Computed values

tetragonal Sc2Cu2Sr3O5S2 in No. 139; B3LYP; calculated least direct gap 3.21 eV; vs experiment: band gap = 3.14 eV (undoped)
RbCu2VS4 in Ama2, on the r2SCAN structure; G0W0 from PBE; calculated least direct gap 2.17 eV; vs experiment: band gap = 1.45 eV (optical measurement)
orthorhombic ZrLa2S5 in No. 62, r²SCAN-relaxed geometry; DD-RSH-CAM with spin-orbit coupling; calculated least direct gap 1.94 eV
orthorhombic GaDy4SbS9 in No. 41, r²SCAN-relaxed geometry; G0W0 from HSE06 (remark: 4f levels left out); calculated least direct gap 3.71 eV; vs experiment: band gap = 2.58 eV (orthorhombic)
SrB6 in Pm-3m, on the r2SCAN structure; HSE06 with spin-orbit coupling; calculated least direct gap 0.41 eV; vs experiment: band gap = 1.15 eV (cubic hexaboride, single crystal, ARPES)
monoclinic In3AgK2Se6 in No. 15, using the r2SCAN-rVV10 relaxed structure; r2SCAN0; calculated least direct gap 3.03 eV
InVO4 in Cmcm; B3LYP; calculated least direct gap 4.97 eV
monoclinic BiBa6B3S12 in No. 14; r2SCAN0; calculated least direct gap 4.43 eV